DFT results

Calculations on 6R-CaGe2 (R-3m) with HSE06 yield a computed energy gap of 0.00 eV. Calculations on GeTiO₄ (P312) with LDA+U yield a computed energy gap of 4.02 eV. With HSE03, we obtain for a SnMgN₂(112̄0) slab (P3m1) (d_slab = 3.5 Å) a computed energy gap of 2.08 eV. Experimentally, bulk SnMgN2 (alloy, Fm-3m) has a band gap of 2.3 eV. Calculations on a Zr₃Hf₂C₂N₃(010) slab (Immm) (d_slab = 4.6 Å) with PBE yield a computed energy gap of 0.00 eV. Calculations on AlGaInN₃ (Cm) with HSEsol yield a computed energy gap of 2.36 eV. With HSE06, we obtain for a ZrMgLi₂O₄(100) slab (I4̄m2) (d_slab = 8.4 Å) a computed energy gap of 5.19 eV. With r2SCAN+rVV10, we obtain for GeBi₂Te₄ (R3m) a computed energy gap of 0.48 eV. When GeBi2Te4 (R-3m) is measured, the band gap is 0.18 eV. With PBE0, we obtain for TiZrPb₂O₆ (P4mm) a computed energy gap of 3.74 eV.